Simulation summary

Li₂GeO₃ (space group Cmc2₁, #36) by DFT-r2SCAN → calculated bandgap energy 4.39 eV [observed: optical gap = 6.0 eV]
Cu₂InGaO₄ (space group P3̄m1, #164) by DFT-PBEsol (remark: doubtful) → harmonic mean of the directional hole effective masses 2.904 m_e
Lu₂TaNbO₈ (space group P2, #3), N_O (site 1 of 4), 1 in 16 by BLYP → total spin moment per cell 1 μB, maximum local spin moment 0.623 μB
CoCuSi₂ (space group Pmc2₁, #26) by optB86b-vdW → density of states within about 0.4 eV of the Fermi energy 0.315 states/eV per atom
WMoTe4 (space group Pmmn), sheet, 1 layer by rVV10 → electron affinity (EA) 3.90 eV
As₃₁Te (space group R3m, #160) by PBEsol+D3(BJ) → calculated gap between the highest occupied and lowest unoccupied levels 0.000 eV
AlNbO4 (space group Pbcn), (010) surface, 16.9 Å film by HSE06@PBE → calculated bandgap energy 4.66 eV
WSSe (space group P3̄m1, #164) by DFT (LDA) → calculated bandgap energy 0.20 eV [observed: WSSe (P3m1): optical gap = 1.9 eV (film, 1 layer, 0 K, photoluminescence)]
BN (space group P6̄m2, #187), sheet, 5 layers by PBE0@PBE → ionization potential (IP) 6.96 eV
cubic SrTiO₃, Hf_Ti, 1 in 8 by DFT (LDA) → lattice parameter a 3.889 angstrom, mean dopant–neighbour distance over the 6 closest atoms 2.004 angstrom, volume change per atom 2.146 %
ordered ZnS₀.₅Se₀.₅ (space group P3m1, #156), neutral V_Zn (next to 3 S and 1 Se), under +3% of biaxial strain in the (0001) plane, 36-atom cell by DFT-PBEsol (remark: doubtful) → total spin moment per cell 0.248 μB, maximum local spin moment 0.045 μB
(112̄0) Ag surface (space group R3̄m, #166), 7.2 Å film by DFT-r2SCAN → mean nearest-neighbour (NN) spacing 2.813 angstrom, slab thickness between the outermost nuclei 5.623 angstrom, shortest nearest-neighbor distance 2.800 angstrom
(010) MgSc₂GeO₆ surface (space group P2₁/c, #14), 10.6 Å film by DFT-PBEsol → ionization potential (IP) 6.41 eV
(101̄0) ordered Hf₀.₅Ti₀.₅C surface (space group R3̄m, #166), 5.5 Å film by DFT-PBEsol → surface energy per unit area 4.20 J m-2
Al₆PSb₂As₃ (space group Pm, #6) by DFT-r2SCAN → calculated bandgap energy 1.07 eV
hexagonal diamond Si (space group P6₃/mmc, #194) by DFT-r2SCAN → G_H 68.47 GPa, polycrystalline Young's modulus (Hill) 166.4 GPa, C11 200.1 GPa, C12 53.11 GPa, C13 35.47 GPa, C33 228.3 GPa [observed: Si (Fd-3m): Young's modulus = 160 GPa (298 K); Si (diamond, Fd-3m): shear modulus = 67 GPa (298 K, in the (111) plane)]